Calculated properties

Within r²SCAN, YRhP (space group #194) is found to have a ρ of 6.65 g/cc and a N(E_F) of 0.58 per eV per atom. Within an independent-particle absorption spectrum with spin-orbit coupling (PBE, with HSE06's shift), vacancy-ordered double perovskite cesium platinum iodide (gap: HSE06, wavelength: 589, thickness: 500) is found to have a calculated energy of the absorption threshold above the fundamental gap, including spin–orbit interaction of 0.32 eV, a variation of the optical absorption onset with polarisation (SOC included) of 0.00 eV, an absorption coefficient at 589 nm with SOC of 21.00 per μm, a maximum theoretical photovoltaic efficiency of a 500 nm thick absorber layer including spin-orbit coupling of 23.6 %, a refractive index at 589 nm including spin-orbit coupling of 3.19 and a Δn (589 nm, with SOC) of 0.000. NaLiIn2Po4 (space group #82) was studied in r2SCAN+rVV10, where its formation energy per atom equals -0.51 eV per atom. As measured, Ba2CaWO6 (I4/m) has an optical gap of 3.6 eV (at room temperature, from the onset of optical absorption). Ba2CaWO6 (space group I4/m) was studied in r2SCANh, where its calculated energy band gap equals 4.18 eV.